Task: estimate the HSE12 result for rhombohedral Sb [R-3m] (+0.5% biaxial strain in the (11-20) plane) (remark: without LO-TO splitting).
Answer: highest zone-center phonon frequency 174 cm⁻¹
In experiments on unstrained Sb (R-3m), the highest zone-centre phonon is 150.8 cm⁻¹ (single crystal, 290 K, femtosecond pump-probe reflectivity).

Q: What does PBEsol give for ZrTiPbN2 [Cmcm] (on the lattice of ZrTiPbO2)?
A: The density of states within about 0.2 eV of the Fermi level is 0.411 states/eV per atom.

Q: What does r²SCAN+rVV10 give for Nb2FePtSn2 [I-42d] (-3% biaxial strain in the (100) plane)?
A: The volume is 18.1 Å³ per atom.

Task: estimate the r2SCAN result for SrMgPdSi2 [I-4m2].
Answer: density 4.610 g/cm³, mean distance to the nearest neighbour 2.649 Å, lattice constant a 4.269 Å, lattice constant c 10.85 Å and mean distance from the Pd site to its 4 nearest neighbours 2.623 Å